Calculated properties

w-AlN:Yb with Yb at 25% of cation sites, 0 GPa, Al$_{36}$Yb$_{12}$N$_{48}$ quasirandom supercell, single configuration
functional: DFT (r2SCAN)
remark: not checked against measurements
lattice parameter a: 3.271 angstrom
unit-cell edge c: 5.096 angstrom

polar orthorhombic (Pca21) Hf0.5Zr0.5O2 with Ce on 6.25% of the cation sites, stress-free, one quasi-random Hf15Zr15Ce2O64 cell
functional: hybrid DFT (HSE06)
remark: not checked against measurements
lattice parameter a: 5.276 angstrom
b-axis lattice parameter: 5.071 angstrom
unit-cell edge c: 5.098 angstrom

lutetium-doped HfO$_2$ in the polar Pca2_1 phase, Lu on 18.8% of cation sites with compensating V_O on 4.69% of O sites, 0 GPa, Hf$_{26}$Lu$_6$O$_{61}$ quasirandom supercell, single configuration
functional: hybrid DFT (HSE06)
remark: not checked against measurements; the polar phase is strongly distorted; a more distorted form of the stress-free polar phase is lower
lattice parameter a: 5.213 angstrom
b-axis lattice parameter: 5.084 angstrom
unit-cell edge c: 5.132 angstrom

B2 LaMg
functional: DFT-PBEsol
lattice parameter a: 3.911 angstrom
observed: a = 3.96 Å (diffraction)